compound & space group & system & expt. & method & remark & result \\
\hline
ordered CrHf$_{0.5}$Zr$_{0.5}$N$_{2}$ & Cmmm & under biaxial strain of -1.5% in the (001) plane & - & SevenNet-l3i5 (machine-learned potential) & - & atomic volume 11 Å³/atom \\
Sc2InAlN4 & C2/m & - & - & PET-OMat-S (machine-learned potential) & without LO-TO splitting & ω$_{max}$(Γ) 632 cm-1 \\
BiSeBr & Pnma & -1.6% uniaxial deformation along [100] & unstrained BiSeBr (Pnma): optical gap 1.54 eV (light polarised E perpendicular to c) & HSE06@PBE & doubtful: the k-points may have missed a band edge, or a crossing of bands & theoretical energy band gap 2.2 eV \\
Ba$_{2}$SnMnO$_{6}$ & P4/mmm & - & - & SevenNet-l3i5 (machine-learned potential) & not the ground state & frequency of the lowest Γ-point optical mode (negative values denote imaginary frequencies) -164.2 cm-1 \\
TiSiC$_{2}$ & P3m1 & under biaxial strain of +2% in the (0001) plane & - & DFT (PBEsol) & - & theoretical E$_{g}$^dir 1.343 eV \\
β-Ag$_{2}$Te & P2$_{1}$/c & - & a = 8.162, b = 4.467, c = 8.973 Å (monoclinic beta phase, P21/c setting, on the paper's own axes), density 8.405 g/cm³ (hessite, III, monoclinic, 298 K, X-ray density) & DFT (r2SCAN) & - & lattice constant a 8.001 Å; unit-cell parameter b 4.499 Å; lattice constant c 9.057 Å; D$_{calc}$ 8.242 g/cm^3; average nearest-neighbor distance 2.866 Å; β (conventional cell) 121.9 degrees \\
Zn5S3Te2 & C2 & - & - & DFT (PBEsol) & - & atomic volume 22 Å³/atom \\
AlBP$_{2}$ & P$\bar{4}$m2 & - & - & DFT (r2SCAN) & - & theoretical energy band gap 1.0 eV \\
ordered W$_{0.5}$Mo$_{0.5}$SeTe & P$\bar{6}$m2 & - & - & DFT (LDA) & - & ΔE$_{f}$ -0.4 eV atom⁻¹ \\
NbAg$_{5}$Sn$_{2}$ & Pmm2 & - & - & vdW-DF-C09 & - & atomic volume 19 Å³/atom \\
c-HfO$_{2}$ & - & - & - & PET-OMat-S+D3(BJ) (machine-learned potential) & - & energy difference ΔE with respect to the P21/c phase 71.89 meV/atom \\
MoRu$_{4}$ & P$\bar{6}$m2 & under biaxial strain of -1% in the (0001) plane & - & WC & - & electronic DOS in a window of about ±0.2 eV centered on the Fermi energy 0.937 states/eV per atom \\